Simulation summary

Within r2SCAN, Zr<sub>2</sub>Al<sub>3</sub>Si (P6<sub>3</sub>/mmc, hexagonal) is found to have a cell volume per atom of 16.9 Å^3/atom. KNaCo<sub>2</sub>O<sub>4</sub> (I-4, tetragonal) was studied in r²SCAN+U, where its cell volume per atom equals 13.8 Å^3/atom. ordered Rb₀.₂Li₀.₈Br (C2) was studied in r2SCAN, where its cell volume per atom equals 28.8 Å^3/atom. CsAuBr4 (P21/c) was studied in PBE, where its cell volume per atom equals 41.0 Å^3/atom. Within r2SCAN, NaTlO<sub>2</sub> (R-3m, rhombohedral) is found to have a cell volume per atom of 13.4 Å^3/atom. RbBrCl2 (Pnma) was studied in r²SCAN+rVV10, where its cell volume per atom equals 30.1 Å^3/atom. ZrV2 (P63/mmc) was studied in PBE, where its cell volume per atom equals 16.5 Å^3/atom. Experiment gives ZrV2 (Fd-3m) a volume of 17.09 Å³/atom (diffraction). Within r²SCAN+rVV10, Na2CaAs (F-43m) is found to have a cell volume per atom of 24.2 Å^3/atom. Cs2MgSiTe4 (I-42m) was studied in r²SCAN+rVV10, where its cell volume per atom equals 37.2 Å^3/atom. PNH3Cl3 (Cm) was studied in r²SCAN+D4, where its cell volume per atom equals 17.3 Å^3/atom. Within r²SCAN+U, LiMnWF6 (P-421m) is found to have a cell volume per atom of 12.6 Å^3/atom. Li4MgF6 (C2) was studied in HSE06, where its cell volume per atom equals 9.2 Å^3/atom. wurtzite lithium fluoride (P6<sub>3</sub>mc, hexagonal) was studied in PBE0, where its cell volume per atom equals 10.0 Å^3/atom. When LiF (Fm-3m) is measured, the volume is 8.17 Å³/atom (diffraction). W<sub>2</sub>Ni<sub>3</sub>Os<sub>3</sub> (P-6m2, hexagonal) was studied in PBE, where its cell volume per atom equals 13.5 Å^3/atom. Within r²SCAN+rVV10, LuOCl (R-3m) is found to have a cell volume per atom of 18.3 Å^3/atom. copper dibromide (CuBr<sub>2</sub>) (Pbca, orthorhombic) was studied in r²SCAN+rVV10, where its cell volume per atom equals 23.7 Å^3/atom. As measured, CuBr2 (C2/m) has a volume of 25.58 Å³/atom (293 K, diffraction). Within r²SCAN+rVV10, Cu<sub>3</sub>Mn<sub>2</sub>O<sub>6</sub> (C2/m, monoclinic) is found to have a cell volume per atom of 10.1 Å^3/atom. triclinic CuWO4 (P-1) was studied in r²SCAN+rVV10, where its cell volume per atom equals 10.9 Å^3/atom. In experiments on it, the volume is 11.10 Å³/atom (diffraction). W<sub>2</sub>Be<sub>10</sub>C<sub>7</sub> (P-3m1, trigonal) was studied in r²SCAN+rVV10, where its cell volume per atom equals 7.5 Å^3/atom. PtRh<sub>2</sub>O<sub>4</sub> (C2/m, monoclinic) was studied in r2SCAN, where its cell volume per atom equals 11.6 Å^3/atom. Within r²SCAN+rVV10, Bi<sub>2</sub>Ge<sub>3</sub>Te<sub>6</sub> (R3m, rhombohedral) is found to have a cell volume per atom of 30.3 Å^3/atom. In experiments on Bi2Ge3Te6 (R3m), the volume is 28.37 Å³/atom (diffraction). LiIn₂AlCl₆ (lithium indium aluminum chloride) (Fm3̄m, #225) was studied in r²SCAN+rVV10, where its cell volume per atom equals 22.7 Å^3/atom. Within r²SCAN+rVV10, BaZnSi<sub>2</sub>Te<sub>6</sub> (P1, triclinic) is found to have a cell volume per atom of 32.6 Å^3/atom. KNaCuAs (Amm2, orthorhombic) was studied in r2SCAN, where its cell volume per atom equals 24.9 Å^3/atom. Within r²SCAN+U, K2LiNi3O8 (Pm) is found to have a cell volume per atom of 12.2 Å^3/atom. Within r2SCAN, Si<sub>2</sub>AsPH<sub>2</sub> (Pm, monoclinic) is found to have a cell volume per atom of 19.7 Å^3/atom. cesium strontium chloride (CsSrCl<sub>3</sub>) (P2<sub>1</sub>3, cubic) was studied in r2SCAN, where its cell volume per atom equals 38.4 Å^3/atom. RhPd<sub>8</sub>As (Cmcm, orthorhombic) was studied in PBE, where its cell volume per atom equals 15.7 Å^3/atom. Within PBEsol, CsNb2O4 (Pmm2) is found to have a cell volume per atom of 15.8 Å^3/atom. SrTi(BO<sub>3</sub>)<sub>2</sub> (R-3c, rhombohedral) was studied in r2SCAN, where its cell volume per atom equals 11.3 Å^3/atom. Within r2SCAN, RaLaMn<sub>2</sub>O<sub>5</sub> (Pmc2<sub>1</sub>, orthorhombic) is found to have a cell volume per atom of 14.2 Å^3/atom. Within r2SCAN, Eu<sub>2</sub>NiRh (Amm2, orthorhombic) is found to have a cell volume per atom of 23.5 Å^3/atom.